Computed values

According to DFT-LDA, BaGeAs₂O₈ [C2/m] ((001) in-plane biaxial strain of -1%) has a computed band gap of 3.2 eV. According to HSE, chalcopyrite zinc germanium arsenide [I-42d] has a volume of 23 Å³/atom. In the lab, it shows a volume of 22.40 Å³/atom (diffraction). At the HSE level, Ag₂AuSn₂ [P3m1] (at a pressure of 3 GPa) (remark: doubtful: the cells may differ in a second way, such as a distortion that only some of them made, so their differences needn't come from the stated change) shows a lowest optical phonon at the zone centre (negative if imaginary) of 41.12 cm⁻¹. At the r2SCAN+D3(BJ)-ATM level, Ga₂Si₂S₃O₃ [P1] shows a mean electron effective mass of 0.64 m_e. At the HSE level, W2ZnSe4 [Fd-3m] shows a volume of 21 Å³/atom. According to GGA-PBEsol, MgYScIn [F-43m] has a density of states within about 0.2 eV of the Fermi level of 0.780 states/eV per atom, a mean Fermi velocity of 2.572 10⁵ m/s, a shear modulus (Hill average) of 31.79 GPa, a Young's modulus (Hill average) of 81.24 GPa, an elastic constant C11 of 75.65 GPa and an elastic constant C12 of 53.48 GPa. At the r²SCAN level, Ru₅Cu [P-6m2] shows a phonon-limited resistivity at 300 K of 12 μΩ cm. According to PET-OMAD-S (machine-learned potential), Sn₅C₃ [R3m] has a lowest optical phonon at the zone centre (negative if imaginary) of 21.65 cm⁻¹.